First-principles data

In experiments on GaN (P63mc), the formation enthalpy is -160 kJ/mol, or -0.81 eV/atom (298 K, thermochemical tables). Within PET-OMat-S (machine-learned potential), rock salt GaN [#225] is found to have a formation energy from the elements of -0.05 eV atom⁻¹.

LaNi2Si [R-3m] was studied in SCAN (remark: doubtful: it includes the strain energy of another functional's geometry), where its formation energy from the elements equals -0.67 eV atom⁻¹.

Within MACE-MPA-0 (machine-learned potential), HfZr$_2$TiS$_8$ [#111] is found to have a formation energy from the elements of -1.24 eV atom⁻¹.

Within rev-vdW-DF2, Pt$_2$Ga [#189] is found to have a formation energy from the elements of -0.43 eV atom⁻¹.

Ag$_6$AsPO$_8$ [#195] was studied in SevenNet-l3i5 (machine-learned potential), where its formation energy from the elements equals -0.85 eV atom⁻¹.

Within rSCAN, In$_2$AlAs$_2$Sb [#156] is found to have a formation energy from the elements of -0.33 eV atom⁻¹.

TiMoSi$_4$ [#22] was studied in DFT-r2SCAN (remark: doubtful: it includes the strain energy of another functional's geometry), where its formation energy from the elements equals -0.46 eV atom⁻¹.

Within LAK, Nb2CGe MAX phase [P63/mmc] (remark: doubtful: it includes the strain energy of another functional's geometry) is found to have a formation energy from the elements of -0.56 eV atom⁻¹.

When WO3 (Pm-3m) is measured, the formation enthalpy is -843 kJ/mol (ReO3 type). Within DFT-r2SCAN, WO3 [Pm-3m] is found to have a formation energy from the elements of -2.22 eV atom⁻¹.

Sn2Hf2S7Se [P3m1] was studied in PBE+D3(BJ), where its formation energy from the elements equals -1.08 eV atom⁻¹.

Within MACE-MPA-0 (machine-learned potential), InCuAl$_2$O$_4$ [#187] is found to have a formation energy from the elements of -2.21 eV atom⁻¹.

Sc$_5$Ge$_3$ [#193] was studied in DFT-r2SCAN (remark: doubtful: it includes the strain energy of another functional's geometry), where its formation energy from the elements equals -0.94 eV atom⁻¹.

Within MS2, KGaCuAs2 [P-4m2] (remark: doubtful: it includes the strain energy of another functional's geometry) is found to have a formation energy from the elements of -0.21 eV atom⁻¹.

Within WC, SnGeSiO$_6$ [#3] (remark: doubtful: it includes the strain energy of another functional's geometry) is found to have a formation energy from the elements of -1.70 eV atom⁻¹.

Within MACE-MPA-0 (machine-learned potential), Li$_4$OS [#215] is found to have a formation energy from the elements of -1.34 eV atom⁻¹.

Within PET-OMat-S (machine-learned potential), Sc$_2$Fe$_3$Ga [#194] is found to have a formation energy from the elements of -0.36 eV atom⁻¹.

Within DFT-r2SCAN, Bi$_2$RuFeO$_6$ [#146] (remark: doubtful: it includes the strain energy of another functional's geometry) is found to have a formation energy from the elements of -1.28 eV atom⁻¹.

In2GaAlO6 [R3] was studied in revPBE (remark: doubtful: it includes the strain energy of another functional's geometry), where its formation energy from the elements equals -1.76 eV atom⁻¹.

Ru$_4$HfNbSi$_4$ [#123] was studied in PET-OMat-S (machine-learned potential), where its formation energy from the elements equals -0.55 eV atom⁻¹.

Within MACE-MPA-0 (machine-learned potential), Cd₄SSeTe₂ [R3m] is found to have a formation energy from the elements of -0.53 eV atom⁻¹.

ScAlO$_3$ perovskite [#62] was studied in DFT-PBEsol, where its formation energy from the elements equals -3.38 eV atom⁻¹.

MoWC2 [P3m1] was studied in PET-MAD-S 1.6 (machine-learned potential), where its formation energy from the elements equals 0.41 eV atom⁻¹.

Within MACE-MPA-0 (machine-learned potential), Nb$_4$CdAlC$_2$ [#187] is found to have a formation energy from the elements of -0.46 eV atom⁻¹.

CSi$_2$O$_6$ [#21] was studied in DFT-r2SCAN (remark: doubtful: it includes the strain energy of another functional's geometry), where its formation energy from the elements equals -2.17 eV atom⁻¹.